First-principles data

When InScBN₃ (space group P3̄m1) is calculated with DFT-PBEsol (remark: doubtful), the density of states within about 0.4 eV of the Fermi energy is 0.195 states/eV per atom.
We ran DFT-PBE on cubic perovskite SrCoO3 (space group Pm-3m) (+1% biaxial strain in the (001) plane) and found that its calculated Eg is 0.00 eV.
When cubic VC (at 6 GPa) is calculated with DFT (LDA), the volume is 8.5 Å³/atom. Measurements on VC (Fm-3m) at ambient pressure find a volume of 9.14 Å³/atom (diffraction).
We ran HSE06@PBE on HfLaNO₂ (space group Pmma) and found that its calculated Eg is 2.50 eV. Experiment gives HfLaNO2 (Pnma) a band gap of 3.35 eV.
When the mercury zinc antimonide HgZnSb (space group P4/nmm) is calculated with DFT (r2SCAN), the ρ_calc is 8.274 g/cm³, the mean NN distance is 2.900 Å, the lattice constant a is 3.868 Å and the avg. NN distance at the Hg site (9 neighbors) is 3.487 Å.
When HfZrAu₂Al₂ intermetallic (space group P6̄2m) is calculated with revTPSS, the density of states within about 0.4 eV of the Fermi energy is 0.456 states/eV per atom.
We ran HSE06@PBE on Ga₈P₇As (space group R3) (-1% biaxial strain in the (0001) plane) and found that its calculated Eg is 0.71 eV.
We ran DFT-PBE on wurtzite-derived MgGeN₂ and found that its softest optical mode frequency at q = 0 (negative if unstable) is 158.8 cm⁻¹, its mean electronic dielectric constant ε∞ is 5.032 and its directionally averaged long-wavelength refractive index is 2.243.